DFT results

When CdHg4SSe4 [Imm2] is calculated with Stillinger-Weber (force field), the lowest q = 0 optical phonon frequency ν_opt (minus sign if imaginary) is 38.08 cm^-1.
We ran PET-OMAD-S+D3(BJ) (machine-learned potential) on Au2SnS2Te [Cmc2_1] (remark: doubtful: it relaxed to a cell whose proportions differ from the given one's by over 8%) and found that its θ_D^el is 126.2 K.
We ran r²SCAN on a Cd substitutional on Ag (13-fold site) in Pd-Ag compound Pd2Ag7 [P-62m] (1 in 21) and found that its unit-cell edge length a is 7.866 Å, its unit-cell edge length c is 2.850 Å, its average nearest-neighbor distance at the 13-coordinate dopant site is 2.940 Å and its relative variation of the volume per atom is 0.517 %.
When a neutral Rh-site vacancy (site 1 of 2) in Sc-Fe-Rh compound Sc4FeRh3 [I4/mmm] (32-atom cell) is calculated with HSE06, the DOS near E_F (about ±0.4 eV) is 0.348 states/eV per atom.
We ran HSE12 on a Mn2CuAs2O8(0 0 1) slab [P-1] (12.3 Å film) and found that its conduction band minimum below the vacuum level is 3.95 eV.
When Ca2CoTeO6 [P2_1/c] is calculated with r²SCAN+rVV10, the maximum atom-resolved spin moment is 2.631 μ_B. In experiments on it, the ordered moment is 2.37 μB (for Co, 2.2 K, neutron powder diffraction).
We ran r²SCAN on a neutral F vacancy (site 1 of 4) in BaBr2F8 [I-4] (44-atom cell) and found that its mean outward displacement of first-shell atoms from the defect site is -0.150 Å and its maximum host-atom displacement is 1.110 Å.
We ran r²SCAN on a (101) film of Sr2Ag (about 10 Å thick, with In for the outermost Sr) and found that its workfunction is 3.24 eV.
When the (10-10) surface of PdPtGe [P63mc] (3.5 Å film) is calculated with r²SCAN+SOC (remark: doubtful), the workfunction is 4.87 eV.
When the Hf-V compound HfV [Pm-3m] is calculated with r²SCAN, the DOS near E_F (about ±0.4 eV) is 0.686 states/eV per atom, the DOS spin polarization near E_F is -49.68 %, the arithmetic mean of the Voigt and Reuss shear moduli is 79.42 GPa, the aggregate Young's modulus Y (VRH) is 194.4 GPa, the maximum atom-resolved spin moment is 2.171 μ_B and the mixing energy relative to V and Hf in the Im-3m structure is -114.9 meV atom⁻¹.
We ran HSE06 on the (001) surface of Sc5CN4 [I4/m] (6.7 Å film) and found that its workfunction is 4.29 eV.
We ran r²SCAN on an ordered In0.75Al0.25P(11-20) slab [R-3m] (9.5 Å film) and found that its workfunction is 4.94 eV.
We ran PBEsol on a neutral Sb-on-Al antisite (site 1 of 2) in In2GaAl3Sb6 (indium gallium aluminum antimonide) [Pmm2] (48-atom cell, from the pure elements) and found that its ΔE_f is 1.51 eV.
When Mg2Mo3O8 (magnesium molybdenum oxide) [P6_3mc] is calculated with PBEsol (remark: doubtful: this method may have relaxed the cell to another structure than the given one), the heat of formation is -2.30 eV atom⁻¹.
We ran HSE06 on a nanosheet of ordered Hf0.75Zr0.25S2 and found that its ionization potential (IP) is 7.04 eV.
When an In substitutional on Ge (site 1 of 3) in La2Cu3GaGe4 (lanthanum copper gallium germanide) [P-4m2] (1 in 16) is calculated with HSE06, the DOS near E_F (about ±0.4 eV) is 0.198 states/eV per atom.
When a Re substitutional on Al (4-fold site) in θ-Al2O3 (12.5% Re) is calculated with r²SCAN (remark: doubtful), the calculated largest energy gap near the Fermi level is 2.411 eV. When undoped Al2O3 (θ, C2/m) is measured, the band gap is 7.4 eV.
When MgCd2STeSe [C2/c] is calculated with PET-OMat-S (machine-learned potential), the highest Γ-point phonon frequency of the simulation cell is 256.6 cm^-1.
We ran PBEsol on a (1 0 0) slab of Ti-Rh-Zn compound TiRh5Zn2 [I4/mmm] (5.9 Å film) and found that its surface energy σ is 2.42 J/m2.
We ran PET-MAD-S 1.6 (machine-learned potential) on TaMo2N3 (tantalum molybdenum nitride) [P-31m] and found that its heat of formation is -0.72 eV atom⁻¹.
We ran sX-LDA on a nanosheet of CoFCl [P2_1/m] (1 layer) and found that its maximum atom-resolved spin moment is 2.828 μ_B.
We ran LDA on a nanosheet of ordered HfSe1.2Te0.8 [Cm] (1 layer) and found that its DOS near E_F (about ±0.2 eV) is 0.157 states/eV per atom.
When a (1 0 0) slab of SrCuCo2F8 (strontium copper cobalt fluoride) [Cmmm] (10.2 Å film) is calculated with HSE06, the maximum atom-resolved spin moment is 2.734 μ_B.
When the (11-20) surface of ScSb [P63/mmc] (10.2 Å film) is calculated with PBEsol, the workfunction is 4.24 eV.
When Mn3Si2 (manganese silicide) [R-3m] is calculated with LDA (remark: doubtful: it includes the strain energy of another functional's geometry), the heat of formation is -0.11 eV atom⁻¹.
When a neutral Pd vacancy in Zr4PdAg [P4/mmm] (24-atom cell) is calculated with PBEsol, the DOS near E_F (about ±0.4 eV) is 0.715 states/eV per atom.
When a Cd substitutional on Cu in Cu2CrGaO4 (copper chromium gallium oxide) [C2/m] (1 in 8) is calculated with r²SCAN, the net spin magnetic moment per cell is 0.969 μ_B and the maximum atom-resolved spin moment is 2.561 μ_B.
We ran SevenNet-0 (machine-learned potential) on a neutral F-site vacancy (next to 1 Ca, 8 F, 1 Na and 2 Y) in NaCaYF6 (sodium calcium yttrium fluoride) [P3] (27-atom cell, from the pure elements) and found that its ΔE_f is 6.20 eV.
We ran OFR2 on a Sb substitutional on Se (site 2 of 3) in TiMo3S5Se3 [Cm] (1 in 6) and found that its DOS near E_F (about ±0.4 eV) is 0.517 states/eV per atom.
We ran r²SCAN on a neutral As self-interstitial in LaY5As6 (lanthanum yttrium arsenide) [C2/m] (36-atom cell) and found that its DOS near E_F (about ±0.4 eV) is 0.135 states/eV per atom.
When Sc4Cu2ZnAl [R-3m] is calculated with PBEsol, the DOS near E_F (about ±0.2 eV) is 0.882 states/eV per atom, the arithmetic mean of the Voigt and Reuss shear moduli is 40.05 GPa, the aggregate Young's modulus Y (VRH) is 104.5 GPa, the elastic modulus C11 is 155.6 GPa, the elastic modulus C12 is 64.92 GPa and the elastic modulus C13 is 47.65 GPa.
When Bi substituting for Nb in NbReS4 [P-1] (1 in 6) is calculated with rev-vdW-DF2 (remark: doubtful: it includes the strain energy of another functional's geometry), the substitution energy E_sub is 4.72 eV.